Calculated properties

Crystal  Symmetry  Case  Functional  Cell volume per atom [Å3/atom]  observed
Ge4PbC3  P3m1  -  LDA  15.4  -
stishovite (SiO<sub>2</sub>)  P4<sub>2</sub>/mnm, #136  -  mBEEF  7.8  volume 7.77 Å³/atom (300 K, diffraction)
Y<sub>2</sub>Se<sub>3</sub>  P-3m1, #164  -  HSE06  26.8  -
Y<sub>2</sub>AgHgGa<sub>4</sub>Al<sub>2</sub>  C222, #21  -  r²SCAN  19.4  -
Ag4Al3  Immm  -2% biaxial strain in the (001) plane  BEEF-vdW  16.9  -
Ta<sub>6</sub>W<sub>4</sub>CuRh  I4/mmm, #139  -  PBEsol  16.2  -
AlMo4  I4/m  -  BLYP  16.3  -
Be<sub>2</sub>Zr  P6/mmm, #191  -  PBEsol  13.3  -
SrPb<sub>4</sub>SeS<sub>4</sub>  Imm2, #44  -  MACE-MPA-0 (machine-learned potential)  28.0  -
CdIn<sub>2</sub>SiAsP<sub>3</sub>  Cm, #8  -  r²SCAN  24.1  -
SeP<sub>2</sub>O<sub>6</sub>F<sub>2</sub>  P-3, #147  -  r2SCAN+D3(BJ)  12.9  -
SrPdRuGe2  I-4m2  -  HSE06  19.2  -
In<sub>2</sub>Al<sub>5</sub>As<sub>5</sub>P<sub>2</sub>  R3m, #160  -  PET-MAD-S 1.6 (machine-learned potential)  23.7  -
HfSiO4  F-43m  -  r²SCAN  22.8  HfSiO4 (I41/amd): volume 10.73 Å³/atom (diffraction)
CdIn<sub>2</sub>GeO<sub>6</sub>  R3, #146  -  PBEsol  12.0  -
CdZnPb<sub>2</sub>Sb<sub>4</sub>  I-4, #82  -  PBEsol  34.0  -